Calculated properties

At the r2SCAN+rVV10 shifted to the HSE06 gap level, CsTmZnTe3 (Cmcm) shows a refractive index at long wavelengths of 2.52, an electronic permittivity of 6.37, a refractive index at 589 nm of 2.78, a birefringence at long wavelengths of 0.170, a birefringence at 589 nm of 0.288 and an onset of direct absorption at 1 per μm of 2.41 eV.
According to r2SCAN+rVV10 shifted to the HSE06 gap, NpRbCl<sub>6</sub> (P-31c, trigonal) has a refractive index at long wavelengths of 1.79, an electronic permittivity of 3.21, a refractive index at 589 nm of 1.86, a birefringence at long wavelengths of 0.023, a birefringence at 589 nm of 0.033 and an onset of direct absorption at 1 per μm of 2.76 eV.
According to r2SCAN shifted to the HSE06 gap, cesium aluminum molybdate (P-3m1, trigonal) has a refractive index at long wavelengths of 1.81, an electronic permittivity of 3.26, a refractive index at 589 nm of 1.84, a birefringence at long wavelengths of 0.030, a birefringence at 589 nm of 0.031 and a Abbe number of 31.
As measured, CaNb2O6 (Pbcn) has a refractive index of 2.19 (along c, immersion in S-Se melts). At the r2SCAN shifted to the HSE06 gap level, calcium metaniobate (C2/m, monoclinic) shows a refractive index at long wavelengths of 2.00, an electronic permittivity of 4.00, a refractive index at 589 nm of 2.04, a birefringence at long wavelengths of 0.150, a birefringence at 589 nm of 0.163 and a Abbe number of 34.
At the r2SCAN shifted to the HSE06 gap level, TiAg<sub>2</sub>CaS<sub>4</sub> (I-42m, tetragonal) shows a refractive index at long wavelengths of 2.47, an electronic permittivity of 6.09, a refractive index at 589 nm of 2.75, a birefringence at long wavelengths of 0.050, a birefringence at 589 nm of 0.118 and an onset of direct absorption at 1 per μm of 2.55 eV.
According to r2SCAN+rVV10 shifted to the HSE06 gap, C<sub>6</sub>H<sub>10</sub>N<sub>18</sub>O<sub>4</sub> (P2<sub>1</sub>/c, monoclinic) has a refractive index at long wavelengths of 1.83, an electronic permittivity of 3.36, a refractive index at 589 nm of 1.92, a birefringence at long wavelengths of 0.180, a birefringence at 589 nm of 0.218 and a Abbe number of 9.8.
At the r2SCAN+rVV10 shifted to the HSE06 gap level, Ba<sub>5</sub>Ge<sub>2</sub>Br<sub>2</sub> (Cmce, orthorhombic) shows a refractive index at long wavelengths of 3.50, an electronic permittivity of 12.2, a refractive index at 589 nm of 2.81, a birefringence at long wavelengths of 0.456, a birefringence at 589 nm of 0.217 and an onset of direct absorption at 1 per μm of 0.53 eV.
According to r2SCAN shifted to the HSE06 gap, NaFr<sub>2</sub>SbF<sub>6</sub> (Fm-3m, cubic) has a refractive index at long wavelengths of 1.66, an electronic permittivity of 2.76, a refractive index at 589 nm of 1.69, a Abbe number of 37, an onset of direct absorption at 1 per μm of 5.65 eV and a calculated onset above band gap of 0.18 eV.
At the r2SCAN shifted to the HSE06 gap level, TbAl3(BO3)4 (R32) shows a refractive index at long wavelengths of 1.72, an electronic permittivity of 2.95, a refractive index at 589 nm of 1.73, a birefringence at long wavelengths of 0.059, a birefringence at 589 nm of 0.061 and a Abbe number of 79.
According to r2SCAN shifted to the HSE06 gap, LiRbTeO<sub>4</sub> (I-4, tetragonal) has a refractive index at long wavelengths of 1.62, an electronic permittivity of 2.63, a refractive index at 589 nm of 1.65, a birefringence at long wavelengths of 0.003, a birefringence at 589 nm of 0.004 and a Abbe number of 36.
According to r2SCAN+rVV10 shifted to the HSE06 gap, Sn<sub>2</sub>SrS<sub>4</sub> (Pnma, orthorhombic) has a refractive index at long wavelengths of 2.44, an electronic permittivity of 5.95, a refractive index at 589 nm of 2.71, a birefringence at long wavelengths of 0.125, a birefringence at 589 nm of 0.136 and an onset of direct absorption at 1 per μm of 2.30 eV.
According to r2SCAN+rVV10 shifted to the HSE06 gap, ULiCsSe<sub>3</sub> (Cmcm, orthorhombic) has a refractive index at long wavelengths of 2.21, an electronic permittivity of 4.87, a refractive index at 589 nm of 2.33, a birefringence at long wavelengths of 0.192, a birefringence at 589 nm of 0.281 and an onset of direct absorption at 1 per μm of 2.68 eV.
According to r2SCAN+rVV10 shifted to the HSE06 gap, ZrSeSI<sub>2</sub> (P-1, triclinic) has a refractive index at long wavelengths of 2.49, an electronic permittivity of 6.22, a refractive index at 589 nm of 2.88, a birefringence at long wavelengths of 0.096, a birefringence at 589 nm of 0.193 and an onset of direct absorption at 1 per μm of 2.09 eV.
According to r2SCAN shifted to the HSE06 gap, SnAl<sub>4</sub>O<sub>7</sub> (Pmn2<sub>1</sub>, orthorhombic) has a refractive index at long wavelengths of 1.73, an electronic permittivity of 3.01, a refractive index at 589 nm of 1.77, a birefringence at long wavelengths of 0.042, a birefringence at 589 nm of 0.050 and a Abbe number of 32.
At the r2SCAN+rVV10 shifted to the HSE06 gap level, KGdGeS4 (P21) shows a refractive index at long wavelengths of 2.21, an electronic permittivity of 4.90, a refractive index at 589 nm of 2.31, a birefringence at long wavelengths of 0.102, a birefringence at 589 nm of 0.125 and a Abbe number of 18.
According to r2SCAN+rVV10 shifted to the HSE06 gap, Rb<sub>4</sub>I<sub>3</sub>Br (Cmmm, orthorhombic) has a refractive index at long wavelengths of 1.68, an electronic permittivity of 2.81, a refractive index at 589 nm of 1.71, a birefringence at long wavelengths of 0.001, a birefringence at 589 nm of 0.001 and a Abbe number of 29.
At the r2SCAN shifted to the HSE06 gap level, ZnMnRbH<sub>6</sub> (P-6m2, hexagonal) shows a refractive index at long wavelengths of 2.09, an electronic permittivity of 4.36, a refractive index at 589 nm of 3.23, a birefringence at long wavelengths of 0.409, a birefringence at 589 nm of 1.873 and an onset of direct absorption at 1 per μm of 2.12 eV.
At the r2SCAN+U shifted to the HSE06 gap level, TaMnCa<sub>2</sub>O<sub>6</sub> (P2<sub>1</sub>/c, monoclinic) shows a refractive index at long wavelengths of 2.12, an electronic permittivity of 4.51, a refractive index at 589 nm of 2.24, a birefringence at long wavelengths of 0.059, a birefringence at 589 nm of 0.086 and an onset of direct absorption at 1 per μm of 2.47 eV.
According to r2SCAN shifted to the HSE06 gap + spin-orbit coupling, Bi2CuSbO6 (P21/c) has a refractive index at long wavelengths of 2.41, an electronic permittivity of 5.80, a refractive index at 589 nm of 2.58, a birefringence at long wavelengths of 0.107, a birefringence at 589 nm of 0.185 and an onset of direct absorption at 1 per μm of 2.60 eV.
At the r2SCAN shifted to the HSE06 gap level, Cs2CdP2O7 (Pnma) shows a refractive index at long wavelengths of 1.58, an electronic permittivity of 2.50, a refractive index at 589 nm of 1.59, a birefringence at long wavelengths of 0.009, a birefringence at 589 nm of 0.009 and a Abbe number of 66.
At the r2SCAN+rVV10 shifted to the HSE06 gap level, Tl<sub>3</sub>RbBr<sub>8</sub> (C2/m, monoclinic) shows a refractive index at long wavelengths of 1.96, an electronic permittivity of 3.83, a refractive index at 589 nm of 2.08, a birefringence at long wavelengths of 0.088, a birefringence at 589 nm of 0.106 and an onset of direct absorption at 1 per μm of 2.73 eV.
At the r2SCAN+U shifted to the HSE06 gap level, V<sub>4</sub>O<sub>7</sub>F<sub>5</sub> (P1, triclinic) shows a refractive index at long wavelengths of 2.08, an electronic permittivity of 4.34, a refractive index at 589 nm of 2.20, a birefringence at long wavelengths of 0.608, a birefringence at 589 nm of 0.741 and an onset of direct absorption at 1 per μm of 2.82 eV.
At the r2SCAN+rVV10 shifted to the HSE06 gap level, BaCdS2 (Pnma) shows a refractive index at long wavelengths of 2.34, an electronic permittivity of 5.46, a refractive index at 589 nm of 2.47, a birefringence at long wavelengths of 0.012, a birefringence at 589 nm of 0.027 and an onset of direct absorption at 1 per μm of 2.89 eV.
At the r2SCAN+U+rVV10 shifted to the HSE06 gap level, Rb2MnI4 (P21/m) shows a refractive index at long wavelengths of 1.83, an electronic permittivity of 3.34, a refractive index at 589 nm of 1.88, a birefringence at long wavelengths of 0.013, a birefringence at 589 nm of 0.012 and a Abbe number of 23.